Benchmark for AlH5C6OCl2 (P-1)

### Volume
| source | value | notes |
|---|---|---|
| r2SCAN+rVV10 | 12.57 Å³/atom | calculated |
| measured | 12.94 Å³/atom | 120 K, diffraction |